- AuCu (space group Pm-3m, no. 221): r2SCAN+D3(BJ)-ATM atomic volume 14 Å^3/atom; vs measured: AuCu (P4/mmm): volume = 14.39 Å³/atom (diffraction)
- In3GaAlSb5 (space group R3m), +1.5% shear strain between [0001] and [1-100]: PET-OMAD-S (machine-learned potential) (remark: without LO-TO splitting) maximum zone-center phonon frequency (no LO-TO splitting) 309 cm^-1
- AgBrI2Sr (space group C2, no. 5): r2SCAN+D3(BJ) reciprocal of the direction-averaged inverse hole effective mass 1.737 m0
- anti-ReO3 Cu3N, ε_biax = +0.75% in the (001) plane: HISS theoretical E_g^dir 2.049 eV, E_strained − E_unstrained 1.348 meV/atom, mean in-plane normal stress in the tension-positive convention 2.048 GPa; vs measured: Cu3N (cubic anti-ReO3, Pm-3m): smallest direct gap = 1.68 eV (film, 300 K, FTIR transmission and reflection)
- O3PdTe (space group P21/m, no. 11), ε_biax = -1% in the (001) plane: HSE06 theoretical band gap 1.9 eV
- CuO6V2 (space group P-1, no. 2), [001] axis strained by +1%, remaining dimensions unchanged: WC magnetic moment per atom 0.1 μB/atom
- Pb3MgSe4 (space group P4/mmm): PBEsol atomic volume 27 Å^3/atom
- Al5C3N (space group P63mc, no. 186), [11-20] axis strained by +1%, remaining dimensions unchanged: r2SCAN E_strained − E_unstrained 1.220 meV/atom, uniaxial stress σ (positive in tension) 3.430 GPa
- N3Sc2Zr (space group I4/mmm, no. 139): SevenNet-l3i5 (machine-learned potential) min. optical phonon freq. at Γ (imag. as negative) 171.0 cm^-1
- Pd2TiZn (space group I4/mmm, no. 139): PBEsol direction-averaged ρλ 39.94 10⁻¹⁶ Ω m², bulk resistivity × MFP, basal plane 45.46 10⁻¹⁶ Ω m², c-axis resistivity–mean free path product 32.14 10⁻¹⁶ Ω m², Hill-averaged Poisson ratio 0.338
- PdCu2 (space group C2/m), at 8 GPa: optPBE-vdW theoretical band gap 0.0 eV
- BrClILi3 (space group Cc, no. 9), +1.5% (100) biaxial strain, out-of-plane dimension fixed: PBEsol (remark: without LO-TO splitting) maximum zone-center phonon frequency (no LO-TO splitting) 355 cm^-1
- O4TiV2 (space group Imma, no. 74): r2SCAN formation energy -2.8 eV/atom
- ordered Hf0.5Zr0.5O2 (space group Pc, no. 7), ε_biax = +0.5% in the (001) plane: optB88-vdW theoretical E_g^dir 4.179 eV
- SrAuSb (space group P-6m2): BEEF-vdW atomic volume 30 Å^3/atom; vs measured: SrAuSb (P63/mmc): volume = 27.40 Å³/atom (diffraction)
- CdZr4 (space group I4/mmm, no. 139): HSE06 formation energy 0.0 eV/atom